DFT results

* Sc2CoSi2 in C2/m: r2SCAN meta-GGA volume 16 Å³ per atom
* Al2 C1 S1 in #166: r2SCAN meta-GGA volume 16 Å³ per atom
* rubidium niobate in #99: HSEsol volume 16 Å³ per atom; vs observed: RbNbO3 (P-1): volume = 17.24 Å³/atom (diffraction)
* O4 Ru1 Zn1 in #13: r2SCAN meta-GGA volume 11 Å³ per atom
* Bi2 Ca1 Te4 in #166: r2SCAN meta-GGA volume 36 Å³ per atom
* MgNiO2 in P4/mmm: r2SCAN+U volume 9 Å³ per atom
* Be1 Cu1 Ga1 Se3 in #8: r2SCAN+rVV10 volume 20 Å³ per atom
* Li4 Ni1 O8 Sb2 in #14: r2SCAN+U volume 13 Å³ per atom